Simulation summary

With DFT-PBEsol, we obtain for Cs₅AgTe₃ in P6̄2m a C44 of -2.07 GPa.

Calculations on TaVO5 in Cmcm (at 6 GPa) with DFT (r2SCAN) yield an atomic volume of 14.7 Å³/atom. When TaVO5 (Pnma) at ambient pressure is measured, the volume is 16.19 Å³/atom (diffraction).

With GFN1-xTB (tight binding), we obtain for Ga₃ScO₆ in R3 (with the lattice vectors of Ga₃AlO₆) an isotropic shear modulus μ (Hill approximation) of 32.71 GPa, an E_VRH of 89.45 GPa, a C11 of 207.6 GPa, a C12 of 98.17 GPa, a C13 of 54.78 GPa and a C33 of 188.8 GPa.

With SevenNet-0 (machine-learned potential), we obtain for Li₂NbBiO₆ in R3 a C44 of 12.31 GPa, a Poisson's ratio from the Hill-averaged bulk and shear moduli of 0.337, a longitudinal sound velocity v_l (polycrystalline) of 4.149 km s⁻¹, a transverse wave speed c_T in a polycrystalline solid of 2.055 km s⁻¹ and a Debye temperature derived from elastic moduli of 296.8 K.

With rigid-ion Morse (force field), we obtain for MgSc₂O₄ in I4/mmm a softest optical mode frequency at q = 0 (negative if unstable) of -218.8 cm⁻¹.

With DFT-PBEsol, we obtain for InGa2P3 in R3 an atomic volume of 22.1 Å³/atom.

With DFT (r2SCAN), we obtain for WReS₃Se in P3m1 an electronic DOS in a window of about ±0.4 eV centered on the Fermi energy of 0.385 states/eV per atom, a spin polarisation in the vicinity of the Fermi level of 42.25 % and a largest on-site spin moment of 0.839 μB.

Calculations on ZrMo₂TiSi₄ in Pmm2 with PET-OMAD-S (machine-learned potential) yield an isotropic shear modulus μ (Hill approximation) of 66.27 GPa, an E_VRH of 173.4 GPa, a Poisson's ratio from the Hill-averaged bulk and shear moduli of 0.309, a longitudinal sound velocity v_l (polycrystalline) of 6.351 km s⁻¹, a transverse wave speed c_T in a polycrystalline solid of 3.342 km s⁻¹ and a Debye temperature derived from elastic moduli of 446.1 K.